First-principles data

According to r²SCAN, the (11-20) surface plane of ZrTi2NbN4 [No. 160] (4.6 Å thick) has an E_vac − E_F of 3.19 eV. At the PBEsol level, the (110) surface plane of fcc Ni (11.0 Å thick) shows an E_vac − E_F of 4.65 eV. In the lab, the (110) surface of Ni (Fm-3m) shows a work function of 5.04 eV (fcc, single crystal, (110) face, photoemission). According to LDA, the (10-11) surface of trigonal Te [P3221] (11.6 Å film) has an E_vac − E_F of 4.79 eV. In experiments on Te (P3121), the work function is 4.7 eV (contact potential). According to PBE, the (10-10) surface plane of α-Ta2C [No. 164] (10.8 Å thick) has an E_vac − E_F of 3.66 eV. At the PBEsol level, the (001) surface of tetragonal WSi2 [I4/mmm] (11.7 Å film) shows an E_vac − E_F of 4.53 eV. Measurements on WSi2 (I4/mmm) find a work function of 4.7 eV (300 K). According to optB88-vdW, the (100) surface plane of WGeSi [No. 107] (6.5 Å thick) has an E_vac − E_F of 4.91 eV. At the vdW-DF-cx level, the (001) surface plane of Nb4CrN5 [No. 139] (11.0 Å thick) (remark: not the ground state) shows an E_vac − E_F of 3.26 eV. According to PBEsol, the (001) surface plane of ordered NiGe0.5Si0.5 [No. 11] (11.3 Å thick) has an E_vac − E_F of 4.49 eV. At the revPBE level, the (10-10) surface of WAl5 [P6322] (12.6 Å film) shows an E_vac − E_F of 3.83 eV. According to PBE, the (100) surface plane of ordered MoAs0.5P0.5 [No. 31] (5.0 Å thick) has an E_vac − E_F of 4.57 eV. According to r²SCAN, the (100) surface plane of WCrSi4 [No. 12] (7.7 Å thick) (remark: doubtful) has an E_vac − E_F of 4.44 eV. At the PBEsol level, the P_Se defect (site 3 of 3) in a sheet of W2MoS3Se3 (with 11.1% phosphorus) (remark: doubtful) shows an E_vac − E_F of 5.46 eV. At the vdW-DF level, the (110) surface plane of rock-salt TiN (7.4 Å thick) shows an E_vac − E_F of 2.95 eV. In the lab, TiN (Fm-3m) shows a work function of 3.9 eV (device electrode). According to PBEsol, the (100) surface of PdSeS [Pca21] (11.4 Å film) has an E_vac − E_F of 5.14 eV. According to PBEsol, the (11-20) surface of CrSe [P63/mmc] (5.5 Å film) (remark: not the ground state) has an E_vac − E_F of 4.40 eV. At the r²SCAN level, the (11-20) surface plane of CaIn2 [No. 194] (4.9 Å thick) shows an E_vac − E_F of 3.75 eV. According to PBE, the (100) surface plane of khatyrkite (Al2Cu) (6.1 Å thick) has an E_vac − E_F of 4.51 eV. At the PBEsol level, the (110) surface of LuTiN2 [P4/mmm] (4.5 Å film) shows an E_vac − E_F of 2.23 eV. According to PBEsol, the (10-10) surface plane of AlCu [No. 166] (4.0 Å thick) has an E_vac − E_F of 4.32 eV. According to r²SCAN+D3(BJ)-ATM+SOC, a two-dimensional (2D) nanosheet of ordered Hf0.5Zr0.5SeTe [No. 10] (layer count 4) has an E_vac − E_F of 5.01 eV. According to r²SCAN, the (101) surface plane of beta-MoGe2 [No. 139] (9.3 Å thick) has an E_vac − E_F of 4.91 eV. According to r²SCAN, a (110) film of CoCuAl2 (about 10 Å thick, with In for the outermost Al) has an E_vac − E_F of 4.26 eV. According to PBEsol, the (11-20) surface plane of Ca2N [No. 166] (8.9 Å thick) has an E_vac − E_F of 2.36 eV. Measurements on Ca2N (R-3m) find a work function of 3.5 eV (photoemission). According to r²SCAN, a two-dimensional (2D) nanosheet of YVS6 [No. 6] (layer count 2) (remark: doubtful) has an E_vac − E_F of 6.10 eV.